crystal & space group & case & experiment & functional & remark & calculated bandgap [eV] \\
\hline
ScTaO4 & P21 & +1% uniaxial strain along [100] & - & GW (G0W0 from PBE) & - & 4.54 \\
Al$_{3}$InN$_{4}$ (aluminum indium nitride) & #139 & -1.2% uniaxial strain along [001] & - & DFT (PBEsol) & - & 2.28 \\
PbAl$_{2}$TiO$_{6}$ (lead aluminum titanium oxide) & #123 & - & - & HSE06 hybrid DFT & - & 1.29 \\
vacancy-ordered double perovskite Rb2HfCl6 & Fm-3m & - & - & DFT (PBE) & - & 4.04 \\
GeSSe & - & 2D sheet & - & DFT (PBE) & doubtful: so small a gap may close between the k-points & 0.08 \\
NaGaTe₂ & I4/mcm, No. 140 & on the lattice of NaInTe2 & - & HSE06 hybrid DFT & - & 0.94 \\
Y2Re4SiGeC2 & Amm2 & -3.6% biaxial strain in the (001) plane, other dimensions held & - & DFT (PBEsol) & - & 0.00 \\
LiTaO3 & Cmcm & - & LiTaO3 (R3c): band gap = 4.8 eV (powder, UV-vis diffuse reflectance) & r2SCAN+rVV10 & - & 4.26 \\
KAlRu2O6 & Imm2 & +1% biaxial strain in the (001) plane, other dimensions held & - & DFT-LDA & - & 0.00 \\
PbSn$_{4}$Te$_{5}$ (lead tin telluride) & #139 & - & - & HSE06 hybrid DFT & - & 0.37 \\
Pb$_{3}$S$_{2}$Te & #139 & -0.5% uniaxial strain along [001] & - & HSEsol & - & 0.32 \\
auricupride (AuCu$_{3}$) & - & at 12 GPa & AuCu3 (Pm-3m) at ambient pressure: band gap = 0 eV (a metal, no gap) & PW91 & - & 0.00 \\